According to PET-MAD-S 1.6 (machine-learned potential), SnP₃ (tin phosphide) (space group R3̄m, No. 166) (pressurized to 4 GPa) has a minimum optical phonon frequency ω_min at the Γ point (imaginary modes negative) of 78.61 cm⁻¹. According to HSE06, ordered Ge₀.₂₅Si₀.₇₅ (space group Cm, No. 8) has a calculated smallest valence-to-conduction band gap at the same k-point of 1.178 eV. At the r2SCAN level, ordered Cd₀.₅Zn₀.₅S (space group P4̄m2, No. 115) (uniaxial strain ε = -4.5% along [100]) shows a minimum optical phonon frequency ω_min at the Γ point (imaginary modes negative) of 68.13 cm⁻¹. According to PBE, the Pd-Cu compound Pd₅Cu₂ (space group C2/m, No. 12) (under +1.8% shear between [100] and [010]) has a mean NN distance of 2.657 angstrom, a shortest center-to-vertex distance in the Pd coordination polyhedron of 2.629 angstrom and a distance from Pd to its farthest first-shell neighbor of 2.868 angstrom. When unstrained Se2Sn (P-3m1) is measured, the band gap is 1.0 eV. According to rev-vdW-DF2, 1T-Se₂Sn (space group P3̄m1, No. 164) (uniaxial strain ε = +2% along [11̄00]) (remark: doubtful: the gap is so narrow that the bands may be crossed or inverted) has a calculated band gap of 0.08 eV. According to HSE06, Mo₂WO₉ (molybdenum tungsten oxide) (space group P3̄m1, No. 164) (pressurized to 7.5 GPa) has a calculated band gap of 1.12 eV. At the PBE level, InLuO₇Si₂ (space group C2, No. 5) shows a crystal density of 5.450 g/cm³, a mean NN distance of 1.743 angstrom, a lattice constant a of 6.769 angstrom, a b-axis lattice constant of 8.848 angstrom, a lattice parameter c of 4.767 angstrom and a ∠(a, c) of the conventional cell of 102.1 deg. According to r2SCAN+rVV10, Sn3Si4C3Ge4 (space group R3m) has a density of states N(E) averaged over approximately E_F ± 0.4 eV of 0.249 states/eV per atom. According to PBE+D4, ordered Cd₀.₅Zn₀.₅O (space group P3m1, No. 156) has a minimum optical phonon frequency ω_min at the Γ point (imaginary modes negative) of 62.65 cm⁻¹. According to PBE, TiSi (space group Cmmm) (+2% uniaxial strain along [100], other dimensions held) has a mean NN distance of 2.667 angstrom, a shortest center-to-vertex distance in the Ti coordination polyhedron of 2.667 angstrom and a distance from Ti to its farthest first-shell neighbor of 2.832 angstrom. At the PBE level, NbWO₄ (niobium tungsten oxide) (space group Pmn2₁, No. 31) shows a distance from O to its farthest first-shell neighbor of 2.088 angstrom. According to PBE, SnSi7C8 (space group P3m1) (remark: doubtful: it includes the strain energy of another functional's geometry) has an E_f of -0.06 eV/atom. At the MACE-MPA-0 (machine-learned potential) level, the Fe-Co-Ni compound FeCoNi₂ (space group Fm3̄m, No. 225) shows a V/N of 11.4 Å³ per atom. According to PBEsol+SOC, PtCu3 (space group C2/m) (-1.5% biaxial strain in the (100) plane) has a density of states N(E) averaged over approximately E_F ± 0.2 eV of 0.402 states/eV per atom and an average Fermi velocity of 5.802 10⁵ m/s. According to r2SCAN, Cd₃MgSeTe₄Zn (space group C222, No. 21) has a V/N of 32.2 Å³ per atom. In experiments on Ba2MgO6W (Fm-3m), the volume is 13.35 Å³/atom (diffraction). According to r2SCAN, cubic double perovskite Ba₂MgO₆W has a V/N of 13.4 Å³ per atom. At the PW91 level, BaPbSn2O6 (space group P4/mmm) (remark: doubtful: it includes the strain energy of another functional's geometry) shows an E_f of -1.72 eV/atom. According to r2SCAN+D3(BJ), antifluorite Rb₂Se (space group Fm3̄m, No. 225) has a Poisson's ratio from the Hill-averaged bulk and shear moduli of 0.323, a polycrystalline longitudinal elastic wave velocity v_l of 2.768 km s⁻¹, a polycrystalline shear wave velocity of 1.415 km s⁻¹ and a θ_D from the mean sound velocity of 135.4 K. At the SevenNet-0 (machine-learned potential) level, ScLiF₄ (scandium lithium fluoride) (space group R3̄m, No. 166) shows an E_f of -3.48 eV/atom. According to LDA, RbGaF₄ (rubidium gallium fluoride) (space group I4̄m2, No. 119) has a bulk elastic modulus of 34 GPa. According to PBE, Sn2LaNbO6 (space group C2/m) has a V/N of 15.9 Å³ per atom. At the r2SCAN+rVV10 level, GeBi2As2I2 (space group R-3m) (remark: doubtful: the gap is so narrow that the bands may be inverted) shows a CBM effective mass of 0.09 m_0. According to LDA, SnMoS₄ (tin molybdenum sulfide) (space group P6̄m2, No. 187) (remark: doubtful: the gap is so narrow that the bands may be crossed or inverted) has a calculated band gap of 0.03 eV. At the LDA level, Pb₂ZnF₆ (lead zinc fluoride) (space group I4/mmm, No. 139) shows a CBM effective mass of 0.80 m_0.